When the Ga₄GeSb₂Se (1 1 0) surface [No. 121] is calculated with r2SCAN+rVV10, the surface energy is 0.7 J/m². When the (150) surface of Rh8Zn5B4 [Cmmm] is calculated with r2SCAN meta-GGA, the surface energy is 1.8 J/m². We ran r2SCAN+rVV10 on Ag₈In₇NbSe₈Te₈ [No. 5] and found that its shear modulus is 12 GPa and its Young's modulus is 34 GPa. When the CuPb₃Zr₅ (0001) surface [No. 193] is calculated with r2SCAN meta-GGA, the surface energy is 1.4 J/m². When B33 TiNi [Cmcm] is calculated with r2SCAN meta-GGA, the volume is 14 Å³ per atom. Measurements on TiNi (P21/m) find a volume of 13.69 Å³/atom (diffraction). When 1T-ZrSe2 [P-3m1] is calculated with r2SCAN+D4, the volume is 26 Å³ per atom. We ran r2SCAN meta-GGA on the Ni₂Sn (101̄2) surface [No. 194] (NM calculation) and found that its work function is 4.4 eV. When B₁₆Co₇O₃₂Pb [No. 5] is calculated with r2SCAN+U, the volume is 8 Å³ per atom. We ran r2SCAN meta-GGA on the ZrAl3-type InPd₃ (1 1 6) surface and found that its work function is 4.7 eV. We ran r2SCAN meta-GGA on Rh at infinite dilution in ordered Co₃Ge₀.₅Si₀.₅ [No. 123] and found that its change of volume by one atom of Rh is 5.1 Å³. We ran r2SCAN meta-GGA on As₂₄Co₂₃PtRh₂₄ [No. 6] and found that its density is 10.29 g/cm³, its energy above competing phases is 126 meV/atom, its cohesive energy is 4.61 eV/atom and its states at Fermi level is 0.54 per eV per atom. When the Al₇La₃Ni₄ (1 0 1̄) surface [No. 12] (different surface termination, without spin polarization) is calculated with r2SCAN+rVV10, the surface energy is 1.4 J/m². We ran rev-vdW-DF2 on Ge₃S₂Te [No. 156] and found that its computed band gap is 0.5 eV. We ran r2SCAN+rVV10 on Ba₂GeS₁₀Sb₄ [No. 135] and found that its density is 4.36 g/cm³, its energy above competing phases is -5 meV/atom and its cohesive energy is 3.88 eV/atom. Measurements on Ba2GeS10Sb4 (tetragonal) find a density of 4.395 g/cm³ (calculated from X-ray cell). When the (131) surface of Zr3ON [C2/m] is calculated with RPBE, the adsorption energy of H by RPBE is -0.57 eV. When LiCaBr3 [P21/m] is calculated with r2SCAN+rVV10, the net magnetic moment is 0.0 μB per atom.